Calculated properties

Compound & Symmetry & Case & measured & Functional & Computed energy band gap [eV] \\
\hline
GaB2Al3As6 & P31m, no. 157 & - & - & HSE06@PBE & 1.28 \\
cubic CsPbBr3 & Pm-3m & - & - & HSE06@PBE & 2.14 \\
copper indium telluride & C2/m, no. 12 & - & CuInTe2 (I-42d): band gap = 0.95 eV & RPBE & 0.00 \\
SrCd2O3 & Cmmm, no. 65 & - & - & revPBE & 0.00 \\
L12 Ag3In & - & (111)-plane biaxial strain: +0.8% & - & WC & 0.00 \\
2H-SiC & P63mc & -1.5% biaxial strain in the (0001) plane & unstrained SiC (2H, P63mc): band gap = 3.2 eV & GW (G₀W₀@LDA) & 3.01 \\
Sn3SSe5 & R3, no. 146 & - & Sn3SSe5 (alloy, P-3m1): optical gap = 1.41 eV (300 K, piezoreflectance) & HSE06@PBE & 1.07 \\
SrAl2HfO6 & Imm2, no. 44 & cell parameters taken from SrAl2TiO6 & - & HSEsol & 5.49 \\
Y3Sc2GaN6 & P3m1, no. 156 & +1.6% (11-20) biaxial strain, out-of-plane dimension fixed & - & DFT-PBEsol & 0.28 \\
perovskite magnesium metagermanate & Pnma, no. 62 & +3% strain along the [001] axis, no transverse cell relaxation & unstrained MgGeO3 (Pbca): optical gap = 5.68 eV (polycrystal, 295 K, diffuse reflectance) & PBE+D3 & 2.22 \\
SnHfSiO6 & P2, no. 3 & under uniaxial strain of +2% in the [010] direction & - & DFT-r2SCAN & 4.02 \\
ZrNb2CN2 & Immm & - & - & DFT-PBE & 0.00 \\